DFT results

crystal & symmetry & system & functional & result & observed \\
\hline
calcite-type scandium borate & - & - & HSE06 & calculated lowest direct bandgap 6.375 eV & - \\
β-tin & I4$_1$/amd & at 8 GPa & PBEsol & bulk resistivity at room temperature 5.9 μΩ cm & Sn (body-centered tetragonal, I41/amd) at ambient pressure: resistivity 11 μΩ cm (293 K) \\
CHfMo & R3m & - & PBEsol & C$_{44}$ -11.48 GPa; ħω_p (directional average) 3.866 eV; in-plane Drude plasma frequency 3.785 eV; intraband plasma frequency ω$_p$ (E ∥ c) 4.023 eV; ⟨ρλ⟩ (orientational average) 12.44 10⁻¹⁶ Ω m²; ab-plane ρ × λ 12.63 10⁻¹⁶ Ω m² & - \\
BGaP$_2$ & P3m1 & +2% biaxial strain in the (0001) plane & PBEsol & K$_0$ 98 GPa & - \\
TaW$_7$ & P-4m2 & - & EAM (force field) & C$_{44}$ 99.91 GPa; ν$_{VRH}$ 0.292; longitudinal wave velocity of the polycrystalline aggregate 4.847 km s⁻¹; aggregate shear-wave velocity V$_S$ 2.628 km s⁻¹; Debye temperature (elastic) 340.9 K & - \\
rocksalt scandium arsenide & - & - & PET-OMAD-S (machine-learned potential) & E$_{form}$ -1.42 eV atom⁻¹ & formation enthalpy -268 kJ/mol (298 K) \\
roquesite (copper indium sulfide) & - & - & PET-OMAD-S (machine-learned potential) & C$_{44}$ 34.84 GPa; ν$_{VRH}$ 0.360; longitudinal wave velocity of the polycrystalline aggregate 4.597 km s⁻¹; aggregate shear-wave velocity V$_S$ 2.151 km s⁻¹; Debye temperature (elastic) 262.2 K & Debye temperature 273 K (chalcopyrite, low-temperature limit, T to 0 K) \\
3C-silicon carbide & - & - & PBEsol & G$_{VRH}$ 187.2 GPa; Hill-averaged Young's modulus 438.3 GPa; C$_{11}$ 390.3 GPa; C$_{12}$ 137.8 GPa; C$_{44}$ 243.8 GPa & shear modulus 191 GPa (β), Young's modulus 440 GPa (3C), C11 395 GPa (3C, single crystal), C12 136 GPa (3C), C44 236 GPa \\
AgCu$_2$Ir & P4/mmm & - & r2SCAN & lowest optical-branch frequency at the BZ center (negative for an imaginary mode) 29.34 cm^-1 & - \\
fluoroperovskite cesium calcium fluoride & - & - & PBEsol & a-axis length 4.497 Å; mass density 4.201 g/cc; nearest-neighbor distance averaged over all atoms 2.435 Å; shortest Ca–neighbor distance in the first coordination shell 2.248 Å; distance from Ca to its farthest first-shell neighbor 2.248 Å & a = 4.522 Å (perovskite, cubic or pseudocubic perovskite cell) \\
anatase titanium dioxide & - & at 4.5 GPa & PBEsol & average volume per atom 11.1 Å³ per atom & TiO2 (I41/amd) at ambient pressure: volume 11.17 Å³/atom (diffraction) \\
ordered Cs$_{0.5}$K$_{0.5}$I & P4/mmm & - & PBE & average volume per atom 54.4 Å³ per atom & - \\
aluminum nitride (AlN) & - & +1% biaxial strain in the (0001) plane & WC & electron effective mass 0.29 m₀ & - \\
cubic ReO3 & Pm-3m & -3% biaxial strain in the (111) plane & r2SCAN & ρλ figure of merit for c-axis transport 12.19 10⁻¹⁶ Ω m²; total energy per atom referenced to zero strain 24.53 meV atom⁻¹; mean in-plane stress (negative in compression) -10.09 GPa & - \\
As$_2$BGa & R3m & -0.75% biaxial strain in the (0001) plane & r2SCAN & lattice strain perpendicular to the (0001) planes 0.261 % & - \\
beta-mercury sulfide & - & - & PBEsol & K$_0$ 60 GPa & HgS (cinnabar, P3121): bulk modulus 19.4 GPa (powder, compressibility data) \\